DFT results

According to r2SCAN meta-GGA, trigonal Ir2CdSe4 (space group P-3m1) has a bulk modulus of 63 GPa.
According to r2SCAN+U, Rb2Ni2Cr3O12 (space group P213) (remark: the magnetic order is undecided) has a net magnetic moment of 0.00 μB/atom.
In the lab, HgTe (F-43m) shows a volume of 33.50 Å³/atom (diffraction). At the r2SCAN+rVV10 level, orthorhombic HgTe (space group Pnma) shows a volume of 32.4 Å³/atom.
According to r2SCAN meta-GGA, the (331) surface plane of cubic TiAlCsO4 (space group F-43m) has a surface energy of 0.98 J/m2.
At the r2SCAN+rVV10 level, cubic Sn5Ag3P6 (space group I-43m) (temperature: 300) shows a share of the heat-carrying phonons' scattering that is by four-phonon collisions at 300 K by the Boltzmann equation in r2SCAN of 29.6 %.
According to r2SCAN+rVV10, tetragonal SnLaS (space group P4/nmm) has a density of 6.05 g/cm³, an energy above competing phases of 18 meV/atom, a cohesive energy of 5.26 eV/atom and a states at Fermi level of 0.47 per eV per atom.
According to HSE06 hybrid DFT, Si7P8 (space group C2/m) has a formation energy of -0.15 eV/atom.
At the r2SCAN meta-GGA level, monoclinic Sm3O7As (space group P21/c) shows a shear modulus of 56 GPa and a Young's modulus of 145 GPa.
According to r2SCAN meta-GGA, rhombohedral BiBaO3 has a calculated least direct gap of 1.31 eV.
According to r2SCAN meta-GGA, monoclinic TiCr2O5 (space group C2/c) has a mass that the first step takes up from ice of 7.8 %.
According to strained cells' stresses (r2SCAN+rVV10), chalcopyrite SnMgSb2 (temperature: 600, bands: hse06, carriers: electrons, doping: 19) has a longitudinal modulus, as AMSET was given it of 66 GPa.
At the r2SCAN+U+rVV10 level, TaVO5 (space group Cc) (remark: without LO-TO splitting) shows a highest zone-center phonon frequency of 974 cm-1.
At the r2SCAN+U level, double perovskite CrFeBi2O6 shows a bulk modulus of 125 GPa.
According to r2SCANh, rhombohedral Ti7ZrCd8O24 (space group R3) has a static dielectric constant of 31.1.
At the r2SCAN meta-GGA level, Ba2C3 (space group I-43d) shows a density of 4.73 g/cm³, an energy above competing phases of 46 meV/atom, a cohesive energy of 5.47 eV/atom and a states at Fermi level of 0.40 per eV per atom.
According to r2SCAN+rVV10, monoclinic Te2S (space group C2) (temperature: 300) has a lattice thermal conductivity in its best direction at 300 K by the Boltzmann equation in r2SCAN of 3.41 W/(m K), a mean lattice thermal conductivity with one isotope of each element at 300 K by the Boltzmann equation in r2SCAN of 2.23 W/(m K), a share of the heat-carrying phonons' scattering that is by four-phonon collisions at 300 K by the Boltzmann equation in r2SCAN of 10.3 %, a free path beyond which half of the heat is carried at 300 K by the Boltzmann equation in r2SCAN of 19.4 nm, a lattice thermal conductivity along a at 300 K by the Boltzmann equation in r2SCAN of 2.01 W/(m K) and a lattice thermal conductivity along b at 300 K by the Boltzmann equation in r2SCAN of 1.20 W/(m K).